Compound; Symmetry; Case; Theory; Volume per atom [Å³/atom]; experiment
wurtzite SiC; -; started as wurtzite; MACE-MPA-0 (machine-learned potential); 10.6; volume = 10.34 Å³/atom (diffraction)
AlInS3; R3c; +2% biaxial strain in the (0001) plane; SevenNet-0 (machine-learned potential); 20.3; -
Co4ErAs12; Im-3; -; PBE; 17.2; -
Nowotny–Juza ZnLiP; -; -; PET-MAD-S 1.6 (machine-learned potential); 15.5; volume = 16.08 Å³/atom (diffraction)
In3NSb2; P3m1; -; optB88-vdW; 29.5; -
CuAu-ordered Ga2AsSb; P-4m2; -; r2SCAN+D3(BJ); 25.4; -
BiAgCs2Br6 double perovskite; -; -; optB88-vdW; 37.1; -
VTaSe5; C2/m; -; PBEsol; 35.9; -
TiSiO4; Cmmm; -; LDA+U; 8.9; -
HfZr; P-6m2; -3% biaxial strain in the (0001) plane; PET-OMat-S (machine-learned potential); 22.0; -
ScAlYLaO6; R3; -; MACE-MPA-0 (machine-learned potential); 14.3; -
Mo4SSe7; Cm; -; vdW-DF; 23.0; -
Cr2YLaO6; R3; at 5 GPa; PBE; 11.3; -
C40 TaGe2; -; +3% uniaxial strain along [0001]; PET-OMat-S (machine-learned potential); 16.6; unstrained TaGe2 (P6222): volume = 15.79 Å³/atom (diffraction)
hcp Re; P63/mmc; at 5 GPa; optB88-vdW; 14.8; Re (P63/mmc) at ambient pressure: volume = 14.71 Å³/atom (diffraction)
Cr3ReSi4; R3; -; PBEsol; 12.3; -
Zn3PBi; Pmm2; -; PBEsol; 21.6; -
Be3Ni; Pm-3m; -; PET-OMat-S (machine-learned potential); 8.4; -
Mo5W3; Cmm2; +3.6% uniaxial strain along [100]; PET-OMat-S (machine-learned potential); 16.2; -
NiTa3Si4; Pm; -4.5% biaxial strain in the (001) plane; RPBE; 14.9; -
NbTa2TiO8; Immm; at 2 GPa; MACE-MPA-0 (machine-learned potential); 11.7; -
CuO; Fm-3m; -; PBEsol; 9.2; CuO (C2/c): volume = 10.11 Å³/atom (diffraction)
Pd2Pt2GeSi3; Pm; -; PET-MAD-S 1.6 (machine-learned potential); 15.3; -
NbTaN2; Imm2; -; PBE; 11.0; -